First-principles data

Compound & Symmetry & System & Method & Remark & Result & experiment \\
\hline
PtNiCuAl3 & P3m1 & +2.4% uniaxial strain along [1-100], other dimensions held & r²SCAN & - & electron-phonon coupling constant λ 0.349; electrons' mean free path at 300 K 15.12 nm & - \\
trigonal Cd$_{5}$ZnSTe$_{5}$ & P3m1 & - & PET-OMat-S (machine-learned potential) & - & lowest optical phonon at the zone centre (negative if imaginary) 19.16 cm⁻¹; mean lattice thermal conductivity at 300 K 2.510 W/(m K); lattice thermal conductivity across the c axis at 300 K 2.612 W/(m K); lattice thermal conductivity along the c axis at 300 K 2.305 W/(m K); mean lattice thermal conductivity at 300 K with a single isotope of each element 2.538 W/(m K) & - \\
SrScAu2Ga2 & P-3m1 & - & HSE & - & calculated band gap 0.00 eV & - \\
Be3ZnS2Se2 & R3m & -4.5% biaxial strain in the (0001) plane, other dimensions held & B1WC & - & calculated smallest direct gap 3.385 eV & - \\
CuPt-ordered InAlP$_{2}$ & - & at 2 GPa & HSE & - & calculated band gap 2.01 eV & Al0.5In0.5P (alloy, F-43m): smallest direct gap = 2.69 eV (film, 5 K) \\
tetragonal MgRh$_{2}$NiC & P4/mmm & - & DFT-LDA & - & lowest optical phonon at the zone centre (negative if imaginary) 107.4 cm⁻¹ & - \\
rhombohedral Al$_{6}$Si$_{5}$ & R$\bar{3}$c & on the lattice of Al6Ge5 & r²SCANh & - & calculated smallest direct gap 1.317 eV & - \\
La2Ni4AsPN2 & Amm2 & - & r²SCAN+rVV10 & - & density of states within about 0.4 eV of the Fermi level 0.638 states/eV per atom & - \\
tetragonal MgHfCu$_{2}$ & P4/mmm & - & WC & - & calculated band gap 0.00 eV & - \\
monoclinic Sc$_{2}$CuAl$_{3}$ & Cm & - & r²SCAN & - & density 3.683 g/cm³; mean distance to the nearest neighbour 2.632 Å; lattice constant a 9.870 Å; lattice constant b 4.367 Å; lattice constant c 6.417 Å; β of the conventional cell 130.2 ° & - \\
Nb3TiCN2 & Immm & - & GGA-PBEsol & without LO-TO splitting & top optical phonon 735 cm⁻¹ & - \\
tetragonal KLiWO$_{4}$ & I$\bar{4}$ & - & GGA-PBEsol & - & static permittivity 5.7 & - \\